Calculated properties

We ran PBE on Ti2NbMo3 (Cmmm) (-2.4% biaxial strain in the (001) plane) and found that its calculated band gap E_g is 0.00 eV.

We ran HSE06@PBE on CdZnTe2 (P3m1) (+0.75% isotropic strain within the (0001) plane) and found that its calculated band gap E_g is 1.34 eV.

When CdZnHf4O10 (Amm2) is calculated with HSE06@PBE, the calculated band gap E_g is 5.26 eV.

We ran HSE06@PBE on HfO2 (P42/nmc) (+4.5% biaxial strain in the (001) plane, other dimensions held) and found that its calculated band gap E_g is 5.81 eV. Measurements on unstrained HfO2 (phase not stated) find a band gap of 5.5 eV (approximate).

We ran PBE+D3(BJ) on TiReSe4 (P-6m2) and found that its calculated band gap E_g is 0.00 eV.

We ran PBE0@PBE on rock-salt SrSe (Fm-3m) and found that its calculated band gap E_g is 3.87 eV. In experiments on it, the band gap is 3.81 eV (NaCl type, single crystal, 2 K, indirect, X conduction band to Gamma valence band).

We ran HSEsol on CdCo2SnO6 (R3) and found that its calculated band gap E_g is 3.19 eV.

We ran PBEsol on Na6NP (P-6m2) and found that its calculated band gap E_g is 0.00 eV.

When double perovskite caesium silver antimony chloride (uniaxial strain ε = -3% along [001]) is calculated with PBE0@PBE, the calculated band gap E_g is 2.87 eV.

We ran PBEsol on nickel ((001) biaxial strain, ε_∥ = +1.5%, ε_⊥ = 0) and found that its calculated band gap E_g is 0.00 eV. In experiments on unstrained Ni (Fm-3m), the band gap is 0 eV (a metal, no gap).

We ran PBEsol on LiLaCdAs2 (Pmmm) and found that its calculated band gap E_g is 0.00 eV.

We ran LDA on MgBe2H6 (C222) and found that its calculated band gap E_g is 4.70 eV.